| Compound | Symmetry | Case | measured | Functional | Atomic volume [Å³ per atom] |
|---|---|---|---|---|---|
| Bi₄Se₃O₄ | No. 38 | biaxially strained by -3.6% in the (010) plane | - | SevenNet-0 (machine-learned potential) | 19.5 |
| Ta₂ZnSe₆ | No. 136 | - | - | SevenNet-0 (machine-learned potential) | 24.2 |
| Ni₅Zr | No. 65 | - | - | PBEsol | 11.9 |
| SnCuRuMg | No. 216 | - | - | r2SCAN | 15.6 |
| NbO-type tungsten mononitride | - | - | WN (P-6m2): volume 10.23 Å³/atom (diffraction) | MACE-MPA-0 (machine-learned potential) | 11.8 |
| L12 Pd₃Fe | - | - | - | HSE06 | 14.5 |
| YAP (yttrium orthoaluminate) | - | biaxially strained by -2.4% in the (001) plane | unstrained YAlO3 (P63/mmc): volume 12.34 Å³/atom (diffraction) | mBEEF | 9.9 |
| Pb₃Zn₂Te₅ | No. 119 | - | - | LDA | 36.5 |